Formula; Symmetry; System; measured; Method; Remark; Result
ordered Mg0.25Cd0.75S0.5Se0.5; Pm, No. 6; -; -; SCAN+rVV10; -; direction-averaged hole mass m_h (harmonic mean) 0.383 m_0
InAlPBi; P-4m2; -; -; r2SCAN meta-GGA; without LO-TO splitting; highest-frequency Γ mode without LO–TO splitting 361 cm^-1
ordered Mg0.75Hg0.25Te; P-43m, No. 215; -; -; GGA-PBEsol; -; volume 33.6 Å³ per atom
nickel zinc selenide (Ni5ZnSe); P4/mmm, No. 123; -; -; SevenNet-l3i5 (machine-learned potential); -; volume 12.6 Å³ per atom
barium niobium oxide (Ba2Nb2O7); C2/m, No. 12; -; -; r2SCAN meta-GGA; -; electron effective mass m* 0.58 m_0
ordered Sr0.5Ca0.5GeSe2; P2/m, No. 10; biaxially strained by +1.2% in the (001) plane; -; WC; -; "strain energy 1.824 meV/atom; ⟨σ_∥⟩ (tension positive) 0.939 GPa"
wurtzite CdTe; P63mc; +0.5% uniaxial strain along [0001]; -; sX-LDA; -; minimum optical phonon frequency ω_min at the Γ point (imaginary modes negative) 30.22 cm^-1
HfO2; P42/nmc; -3.6% biaxial strain in the (001) plane; unstrained HfO2 (P21/c): volume = 11.53 Å³/atom (diffraction); PET-OMAD-S (machine-learned potential); -; volume 10.3 Å³ per atom
Bi2In6SbSeTe2; Cm, No. 8; -; -; DFT-LDA; doubtful: it includes the strain energy of another functional's geometry; formation energy per atom -0.16 eV/atom
AuCdAs; P3m1; -; -; r2SCAN meta-GGA; -; "mass density 9.940 g/cm^3; average nearest-neighbor distance ⟨d_NN⟩ 2.675 Å; unit-cell parameter a 4.154 Å; lattice parameter c 4.297 Å; average nearest-neighbor distance at the 6-coordinate Cd site 2.927 Å"
lead cadmium zinc selenide (PbCd2ZnSe4); Pm, No. 6; +2.4% biaxial strain parallel to (001), zero out-of-plane strain; -; GGA-PBEsol; -; minimum optical phonon frequency ω_min at the Γ point (imaginary modes negative) 22.09 cm^-1
NO3Sc4; Pm-3m, No. 221; -; -; AM05; -; volume 10.9 Å³ per atom